Zr3SiN(100) surface (Cmcm), thickness t = 3.4 Å by r2SCAN → work function 3.2 eV
hexagonal perovskite RbCoCl3 (P63/mmc), (11-20) surface, 10.4 Å film by HSE06 (remark: doubtful: the cell's symmetry or starting geometry may have kept it from a lower structure) → ionization energy 7.1 eV
Ti10Si7 (P-31m) by HSE06 → density of states within about 0.4 eV of the Fermi level 0.476 states/eV per atom
Sr3Au4Al2 (C2/m), Pt_Au (3-fold site), 1 out of 12 by PET-OMat-S (machine-learned potential) → substitution energy -0.6 eV
BaRh2B2 (I4/mmm) by r2SCAN → lattice constant a 3.911 Å, lattice constant c 11.43 Å; vs experimental value: a = 3.915, c = 11.25 Å (diffraction)
ZrMnGe (Pnma) by PBEsol → density of states within about 0.4 eV of the Fermi level 0.812 states/eV per atom, spin polarisation near the Fermi level 7.61 %, largest spin moment on one atom 1.861 μB
Co7Ge2Si2 (P3m1), O_i^0, 33-site supercell, all Δμ = 0 relative to the elemental phases by r2SCAN (remark: doubtful: it includes the strain energy of another functional's geometry) → defect formation energy -1.4 eV
ScTiIr (P31m), Mn_Ti, 1 out of 9 by PBEsol → substitution energy 0.7 eV
MoOI3Cl (Cm) by PBEsol+DMFT → calculated band gap 0.0 eV
Sn4GeSi3 (Amm2), P_Ge, 1 out of 4 by HSE06 (remark: doubtful: it includes the strain energy of another functional's geometry) → substitution energy 0.4 eV
Cs2CuAuBr6 (I4/mmm), Rb substituting for Cs, 1 in 8 by r2SCAN → lattice constant a 7.658 Å, lattice constant c 11.29 Å, mean distance from the doped site to its 12 nearest neighbours 3.862 Å, change in volume per atom -0.579 %
Sr2Au4Ga3Al (C222), In substituting for Au (site 3 of 3), 1 in 12 by HSE06 → density of states within about 0.4 eV of the Fermi level 0.354 states/eV per atom
IrRhNi2Al4 (R-3m), (11-20) surface, 8.3 Å film by vdW-DF2 (remark: doubtful: it includes the strain energy of another functional's geometry) → surface energy 0.9 J/m2
In3AlPSb3 (R3m), Bi_Sb (next to 1 Al and 3 In), x_Bi = 16.7% by WC → density of states within about 0.4 eV of the Fermi level 0.062 states/eV per atom
B4CO4(110) surface (I-4), thickness t = 16.1 Å by r²SCAN+D4 → surface energy 1.4 J/m2
Fe5Co6In (C2/m) by PET-OMat-S (machine-learned potential) → volume 12 Å³/atom
La2IrGe3 (P6/mmm), Ru_Ir, 1 out of 4 by HSE06 → substitution energy 0.9 eV
InSn3Bi (P21/m), (001) surface, 8.7 Å film by HSE06 → calculated band gap 0.0 eV
Mg5Ag6Al (C2/m) by LDA → density of states within about 0.4 eV of the Fermi level 0.260 states/eV per atom
Co5Ag3 (Cmmm) by HSE06 → net moment 1.2 μB/atom
Rb2CoI4 (P21/m), V_Rb^0 (11-fold site), supercell of 28 atoms by PBEsol → calculated widest gap near the Fermi level 0.462 eV, calculated gap between filled and empty levels 0.000 eV
Ni2Ru2Co4Si3Ge (Pm) by r2SCAN → energy of formation -0.3 eV/atom
Ca2NH (Fd-3m), neutral N vacancy, 32-atom cell by LDA (remark: doubtful) → net spin moment of the cell 0.106 μB, largest spin moment on one atom 0.002 μB
Ge2Sn2SeTe3 (P4mm) by r2SCAN → lattice constant a 4.319 Å, lattice constant c 12.37 Å, density 6.078 g/cm³, mean distance to the nearest neighbour 2.814 Å, mean distance from Se to its 6 nearest neighbours 3.071 Å
BaAg2SiSe2Te2 (Fmm2), (110) surface, 10.9 Å film by PBEsol+SOC (remark: doubtful: it includes the strain energy of another functional's geometry) → surface energy 0.2 J/m2
Ca4Sn2N (I41/amd), C_N, 1 out of 4 by HSE06 → substitution energy 3.0 eV
Zr6AlO (R-3) by r²SCAN+SOC → calculated band gap 0.0 eV
TaZn2 (P63/mmc), Hg substituting for Zn (6-fold site), 1 in 24 by HSE06 → density of states within about 0.4 eV of the Fermi level 0.420 states/eV per atom
Hf2TaSSe5, S_Se^0 (site 2 of 5) in a sheet, supercell of 27 atoms by PBEsol (remark: doubtful) → density of states within about 0.4 eV of the Fermi level 0.367 states/eV per atom
CdHg4STe4(100) surface (Imm2), thickness t = 6.8 Å by r2SCAN → surface energy 0.2 J/m2
Cu3SbSe4 (I-42m), Re_Cu (site 2 of 2), 1 out of 12 by r²SCAN+SOC → density of states within about 0.4 eV of the Fermi level 0.399 states/eV per atom
CoPt2 (I4/mmm), (110) surface, 3.8 Å film by r2SCAN → work function 5.3 eV